First-principles data

## AsPN₂Cl₄ in No. 8, +3% uniaxial strain parallel to [010]
HSE06@PBE results
calculated band gap: 4.33 eV

## HfZr₅N₆ in No. 187
PET-OMat-S (machine-learned potential) results
formation energy: -1.77 eV per atom

## ZnGe₂HfO₅ in No. 156
HSE06@PBE results
remark: doubtful: the step to a band edge, which was taken from another method's bands, may not hold here
calculated band gap: 1.95 eV

## YAlO₃ in No. 167, biaxial ε∥ = -0.5%, (0001) plane
DFT-PBEsol results
lattice constant a: 5.230 Å
lattice constant c: 12.63 Å
density: 5.457 g/cm³
mean distance to the nearest neighbour: 1.950 Å
shortest distance from Al to its first shell of neighbours: 1.882 Å
longest distance from Al to its first shell of neighbours: 1.882 Å
expt.: YAlO3 (orthorhombic, Pnma): density 5.35 g/cm³ (single crystal, undoped)

## Y₂Ag₂MgSn in No. 156
PET-OMat-S (machine-learned potential) results
formation energy: -0.38 eV per atom

## LaBO3 in Pnma, at 6 GPa
DFT-PBEsol results
volume: 11.5 Å³ per atom
expt.: LaBO3 (Pnma) at ambient pressure: volume 12.39 Å³/atom (296 K, diffraction)

## Sb2STe2 in R3m, +0.5% biaxial strain in the (0001) plane
PBE+D3(BJ) results
remark: without LO-TO splitting
highest zone-center phonon: 207 cm⁻¹

## sillimanite (Al₂SiO₅) in No. 62, biaxial ε∥ = +3%, (100) plane
rigid-ion Morse (force field) results
volume: 10.3 Å³ per atom
expt.: unstrained Al2SiO5 (Pnma): volume 10.38 Å³/atom (298 K, diffraction)

## SrZn₂Ge₂ in No. 139
DFT (r2SCAN) results
lattice constant a: 4.386 Å
lattice constant c: 10.55 Å
density: 5.953 g/cm³
mean distance to the nearest neighbour: 2.720 Å
shortest distance from Zn to its first shell of neighbours: 2.584 Å
longest distance from Zn to its first shell of neighbours: 2.584 Å
expt.: a = 4.391, c = 10.632 Å (powder XRD)

## NbW₂Mo₃S₆Se₆ in No. 189, +3% strain along the [0001] axis, no transverse cell relaxation
rev-vdW-DF2 results
mean distance to the nearest neighbour: 2.483 Å
shortest distance from W to its first shell of neighbours: 2.427 Å
longest distance from W to its first shell of neighbours: 2.427 Å

## As₈Te₉ in No. 166
DFT (LDA) results
volume: 26.0 Å³ per atom

## ordered PbHf₀.₅Ti₀.₅O₃ in No. 225
DFT (r2SCAN) results
formation energy: -2.71 eV per atom

## 2H-CuScO2 in P63/mmc, -3% biaxial strain in the (0001) plane
DFT-PBEsol results
lattice constant a: 3.103 Å
lattice constant c: 11.49 Å
density: 4.867 g/cm³
mean distance to the nearest neighbour: 1.885 Å
shortest distance from Sc to its first shell of neighbours: 2.079 Å
longest distance from Sc to its first shell of neighbours: 2.079 Å
expt.: unstrained CuScO2 (P63/mmc): a = 3.219, c = 11.404 Å (300 K, diffraction)

## Pb₅C₃Ge₂ in No. 156, under 3 GPa pressure
rev-vdW-DF2 results
density of states within about 0.2 eV of the Fermi level: 0.289 states/eV per atom

## ordered GeS₀.₅Te₀.₅ in No. 6, biaxial ε∥ = +1.6%, (100) plane
SCAN results
calculated smallest direct gap: 0.544 eV

## InBNSb in No. 156, biaxial ε∥ = -1.2%, (0001) plane
DFT (LDA) results
density of states within about 0.2 eV of the Fermi level: 0.126 states/eV per atom
energy relative to the unstrained cell: 4.135 meV/atom
mean in-plane stress, positive in tension: -3.115 GPa

## PtNi₃GeSi₃ in No. 6, biaxial ε∥ = -1%, (001) plane
MACE-MPA-0 (machine-learned potential) results
energy relative to the unstrained cell: 1.893 meV/atom
mean in-plane stress, positive in tension: -2.305 GPa

## Ta₄CoPt₆Ge₂ in No. 55
DFT-PBE results
lattice constant a: 6.424 Å
lattice constant b: 16.63 Å
lattice constant c: 3.880 Å

## wurtzite GaN, +2% uniaxial strain parallel to [0001]
GFN1-xTB (tight binding) results
energy relative to the unstrained cell: 2.836 meV/atom
uniaxial stress, positive in tension: 3.498 GPa

## ordered TaAs₀.₅P₀.₅ in No. 187, +2% uniaxial strain parallel to [112̄0]
SevenNet-0 (machine-learned potential) results
volume: 16.9 Å³ per atom

## W₂PtNi in No. 47, +1.5% biaxial strain in (001), no Poisson relaxation
PET-OMat-S (machine-learned potential) results
lowest optical phonon at the zone centre (negative if imaginary): 66.89 cm⁻¹

## Sc2Al3BN6 in Cm
PBE0 results
calculated band gap: 4.64 eV

## K₂La₂Ti₃O₁₀ in No. 139, biaxial ε∥ = -0.8%, (110) plane
MACE-MPA-0 (machine-learned potential) results
energy relative to the unstrained cell: 1.138 meV/atom
mean in-plane stress, positive in tension: -1.723 GPa

## CeB₆ in No. 221, +1% uniaxial strain parallel to [111]
DFT (r2SCAN) results
remark: doubtful
density of states within about 0.2 eV of the Fermi level: 0.740 states/eV per atom
spin polarisation near the Fermi level: 76.89 %

## Fe3Co4PtPd4 in Pmm2, -2.25% biaxial strain in the (010) plane, other dimensions held
MACE-MPA-0 (machine-learned potential) results
energy relative to the unstrained cell: 18.26 meV/atom
mean in-plane stress, positive in tension: -10.19 GPa

## Ba2ZrPbO6 in P4/mmm, -1.2% biaxial strain in the (001) plane
rSCAN results
calculated smallest direct gap: 1.392 eV

## SrSnSe₃ in No. 186
r2SCAN+rVV10 results
formation energy: -0.97 eV per atom

## ordered Hf₀.₇₅Zr₀.₂₅O₂ in No. 25, -0.5% uniaxial strain parallel to [001]
DFT (LDA) results
energy relative to the unstrained cell: 0.362 meV/atom
uniaxial stress, positive in tension: -1.817 GPa

## SnTi₃N₄Cl₄ in No. 35
PBE+D3(BJ) results
volume: 17.3 Å³ per atom

## CoPd in No. 166, -1.5% uniaxial strain parallel to [0001]
DFT-PBEsol results
volume: 12.7 Å³ per atom

## ordered Si₀.₅Ge₂.₅N₄ in No. 6, biaxial ε∥ = +0.75%, (010) plane
DFT (r2SCAN) results
volume: 12.2 Å³ per atom

## ordered Cd₀.₇₅Zn₀.₂₅S₀.₇₅Se₀.₂₅ in No. 6
DFT (r2SCAN) results
shortest distance from Cd to its first shell of neighbours: 2.533 Å
longest distance from Cd to its first shell of neighbours: 2.665 Å